First-principles data

Y3C in R-3m, no. 166, at a pressure of 1 GPa
functional: DFT (PBEsol)
average volume per atom: 24.1 A^3/atom

TiSnS2Se2 in Cm, no. 8, under uniaxial strain of -1.6% in the [010] direction
functional: rVV10
average DOS within approximately ±0.2 eV of the Fermi level: 0.210 states/eV per atom
strain energy per atom: 1.796 meV/atom
σ (uniaxial, tension positive): -1.560 GPa

BaNi2Ga in P6_3/mmc, no. 194
functional: DFT (PBEsol)
lowest optical-branch frequency at the BZ center (negative for an imaginary mode): 24.20 1/cm

MnAu3Ga in P21/m, no spin
functional: TASK
average DOS within approximately ±0.2 eV of the Fermi level: 1.248 states/eV per atom

LaAlO3 in P2_1/m, no. 11
functional: HSE06 hybrid DFT
average volume per atom: 14.0 A^3/atom
measured: LaAlO3 (Pm-3m): volume = 11.08 Å³/atom (diffraction)

MgZrNi2 in P4_2/mmc, no. 131
functional: DFT (PBEsol)
E_form: -0.27 eV/atom

W4Mo3 in R-3m, no. 166, biaxially strained by -1.2% in the (0001) plane
functional: r2SCAN meta-GGA
average DOS within approximately ±0.2 eV of the Fermi level: 0.466 states/eV per atom
strain energy per atom: 7.324 meV/atom
mean biaxial stress (tension positive): -6.226 GPa

In4GaAlN6 in P3, no. 143, +3% shear, axes [11-20] and [1-100]
functional: DFT (PBEsol)
theoretical band-gap energy: 0.35 eV

TlC4O2F2 in P-1, no. 2
functional: SOGGA
remark: doubtful: it includes the strain energy of another functional's geometry
E_form: -0.82 eV/atom

MgBe3SeTe3 in R3m, no. 160
functional: HSE06 hybrid DFT
theoretical E_g (direct): 3.616 eV

WAlSe4 in Cmmm, no. 65
functional: BEEF-vdW
average volume per atom: 23.2 A^3/atom

PtCu6Pb in P-6m2
functional: PET-OMat-S (machine-learned potential)
remark: without LO-TO splitting
maximum zone-center phonon frequency (no LO-TO splitting): 209 1/cm

ordered W0.5Mo0.5S0.5Se1.5 in P2_1/m, no. 11, at a pressure of 1 GPa
functional: GFN1-xTB (tight binding)
remark: doubtful: it relaxed to a cell whose proportions differ from the given one's by over 8%
harmonic average of the effective mass of holes over crystal directions: 0.843 m0

NaBrF6 in R-3m, no. 166
functional: PET-MAD-S 1.6 (machine-learned potential)
E_form: -1.51 eV/atom

C4H4GaI3N2 in P-1, no. 2, biaxially strained by -2.4% in the (010) plane
functional: r²SCAN+D3(BJ)
remark: doubtful
harmonic average of the effective mass of holes over crystal directions: 1.858 m0

KAuCl4 in P2_1/c, no. 14, under uniaxial strain of +1.6% in the [010] direction
functional: DFT (PBEsol)
theoretical band-gap energy: 1.40 eV

monoclinic MgWO4, under uniaxial strain of -1% in the [010] direction
functional: SCAN
remark: doubtful
harmonic average of the effective mass of holes over crystal directions: 3.924 m0

EuCu2Al in R-3m, no. 166
functional: HSE06 hybrid DFT
E_form: -0.25 eV/atom

tetragonal perovskite SrHfO3, under uniaxial strain of -0.75% in the [110] direction
functional: DFT-LDA
average volume per atom: 13.0 A^3/atom

LiScPb2O6 in R3, no. 146
functional: DFT (PBEsol)
average volume per atom: 12.5 A^3/atom

Fe4Al3Ge in P4/mmm
functional: DFT (PBEsol)
a: 2.846 Å
c-axis length: 11.33 Å
density: 6.822 g cm⁻³
mean nearest-neighbour distance: 2.447 Å

ordered Cs0.5Li0.5O4Br0.5Cl0.5 in R3m, no. 160
functional: r2SCAN meta-GGA
average volume per atom: 15.5 A^3/atom

C6Cl2N2S4 in P2_1/c, no. 14
functional: r²SCAN+D4
electron effective mass: 1.49 m0

CuGaSiSe4 in Aem2, no. 39
functional: optB88-vdW
remark: doubtful: it includes the strain energy of another functional's geometry
total-energy difference E − E(ordered I-4): 36.95 meV/atom

LiNbO2 in P6_3/mmc, no. 194, under uniaxial strain of -3.6% in the [11-20] direction
functional: HSE06 hybrid DFT
average lateral strain: 0.750 %

Ag4CuIn3 in P2/m, no. 10
functional: DFT (PBEsol)
E_form: 0.02 eV/atom

K2PdHg2Cl8 in C2/m, no. 12
functional: SCAN
remark: doubtful
harmonic average of the effective mass of holes over crystal directions: 5.731 m0

Cd3GeO4 in P1
functional: SevenNet-0 (machine-learned potential)
shear modulus (VRH average): 17.72 GPa
aggregate Young's modulus Y (VRH): 47.46 GPa
polycrystalline Poisson's ratio ν (Hill average): 0.339
polycrystalline longitudinal sound velocity: 3.583 km s⁻¹
transverse sound velocity v_t of the polycrystalline aggregate: 1.767 km s⁻¹
Debye temperature derived from elastic moduli: 228.2 K

CrMn2Pt in Fm-3m, no. 225
functional: DFT-LDA
remark: doubtful
magnetic moment per atom: 1.22 μB per atom

ilmenite CdSnO3 in R-3, -1% uniaxial strain along [11-20]
functional: DFT-LDA
strain energy per atom: 0.692 meV/atom
σ (uniaxial, tension positive): -1.716 GPa

Ba2TlSbO6 in R-3, no. 148
functional: AM05
harmonic average of the effective mass of holes over crystal directions: 1.775 m0

C20H20F6O4PS12 in P-1
functional: BEEF-vdW
average DOS within approximately ±0.4 eV of the Fermi level: 0.076 states/eV per atom